{"formula": "CsCl-type cesium bromide", "sg": "Pm-3m", "case": "-2.4% (110) biaxial strain", "xc": "DFT-LDA", "lowest optical phonon at the zone centre (negative if imaginary) [cm⁻¹]": 80.59}
{"formula": "L10 MnNi", "case": "P = 3 GPa", "xc": "r2SCAN meta-GGA", "net magnetic moment [μB per atom]": 0.00}
{"formula": "monoclinic ordered Sn0.25Ge0.25Si0.5O2", "sg": "Pm", "xc": "DFT (PBEsol)", "mean electron effective mass [electron masses]": 0.33}
{"formula": "hexagonal-diamond germanium", "xc": "PET-OMat-S (machine-learned potential)", "bulk modulus [GPa]": 52, "lab value": "Ge (4-coordinated, Fd-3m): bulk modulus 75 GPa"}
{"formula": "tetragonal Zn3SeTe2", "sg": "I-4m2", "case": "-1.2% uniaxial strain parallel to [001]", "xc": "DFT (PBEsol)", "remark": "without LO-TO splitting", "highest zone-center phonon frequency [cm⁻¹]": 205}
{"formula": "tetragonal tantalum pentoxide (Ta2O5)", "sg": "I4/mmm", "xc": "SevenNet-0 (machine-learned potential)", "volume [Å³ per atom]": 19.3, "lab value": "Ta2O5 (Pmmm): volume 12.73 Å³/atom (diffraction)"}
{"formula": "nickeline (NiAs)", "sg": "P63/mmc", "xc": "DFT (PBE)", "density of states within about 0.2 eV of the Fermi level [states/eV per atom]": 0.604, "mean Fermi velocity [10⁵ m/s]": 5.221}
{"formula": "tetragonal ordered InP0.5As0.5", "sg": "P-4m2", "xc": "r2SCAN meta-GGA", "volume [Å³ per atom]": 27.1}
{"formula": "Ge8SiC", "sg": "Imm2", "xc": "DFT-LDA", "density of states within about 0.2 eV of the Fermi level [states/eV per atom]": 0.051}
{"formula": "trigonal ordered In0.5Ga0.5N", "sg": "P3m1", "xc": "PW91", "formation energy [eV per atom]": -0.11}
{"formula": "trigonal ordered W0.5Mo0.5N", "sg": "P-3m1", "case": "+3% uniaxial strain parallel to [0001]", "xc": "PET-OMat-S (machine-learned potential)", "energy relative to the unstrained cell [meV/atom]": 17.49, "uniaxial stress, positive in tension [GPa]": 17.75}
{"formula": "monoclinic Si2GeO6", "sg": "C2", "case": "+0.75% (001) biaxial strain", "xc": "DFT (PBEsol)", "remark": "doubtful", "shortest distance from Ge to its first shell of neighbours [Å]": 1.758, "longest distance from Ge to its first shell of neighbours [Å]": 1.760}